{"compound": "Cr₅Ge₃", "space_group": "I4/mcm", "method": "revTPSS", "site-resolved spin magnetic moment of Cr [Bohr magnetons]": 1.81}
{"compound": "rock-salt CrN", "space_group": "Fm-3m", "observed": "ordered moment = 2.4 μB (for Cr, in the orthorhombic phase below the Néel point, by neutron diffraction)", "method": "r2SCAN0", "site-resolved spin magnetic moment of Cr [Bohr magnetons]": 2.48}
{"compound": "1T-CrTe₂", "method": "r²SCAN", "site-resolved spin magnetic moment of Cr [Bohr magnetons]": 2.99}
{"compound": "kosmochlor (NaCrSi₂O₆)", "observed": "ordered moment = 2.3 μB (for Cr)", "method": "LAK", "site-resolved spin magnetic moment of Cr [Bohr magnetons]": 2.43}
{"compound": "Cr₂₃C₆", "space_group": "Fm3̄m", "method": "r2SCAN+rVV10", "site-resolved spin magnetic moment of Cr [Bohr magnetons]": 2.17}
{"compound": "B20 CrSi", "method": "revPBE", "site-resolved spin magnetic moment of Cr [Bohr magnetons]": 0.54}
{"compound": "LiCrGe₂O₆", "space_group": "P2₁/c", "observed": "ordered moment = 2.33 μB (monoclinic pyroxene, low-temperature, powder, for Cr, neutron diffraction)", "method": "r2SCAN0", "site-resolved spin magnetic moment of Cr [Bohr magnetons]": 2.42}
{"compound": "CrF₂", "space_group": "P2₁/c", "observed": "ordered moment = 3.96 μB (distorted rutile, for Cr)", "method": "PBE+U", "site-resolved spin magnetic moment of Cr [Bohr magnetons]": 3.11}
{"compound": "Sr3Cr2O8", "space_group": "R-3m", "method": "HSE", "site-resolved spin magnetic moment of Cr [Bohr magnetons]": 0.75}
{"compound": "Sc3CrO6", "space_group": "R-3", "method": "PBE+U", "site-resolved spin magnetic moment of Cr [Bohr magnetons]": 2.48}
{"compound": "CrP₄", "space_group": "C2/c", "method": "PBE0", "site-resolved spin magnetic moment of Cr [Bohr magnetons]": 1.79}
{"compound": "CrCl₂", "space_group": "Pnnm", "observed": "ordered moment = 3.86 μB (distorted rutile, for Cr)", "method": "RPBE", "remark": "it relaxed far from the starting structure", "site-resolved spin magnetic moment of Cr [Bohr magnetons]": 3.35}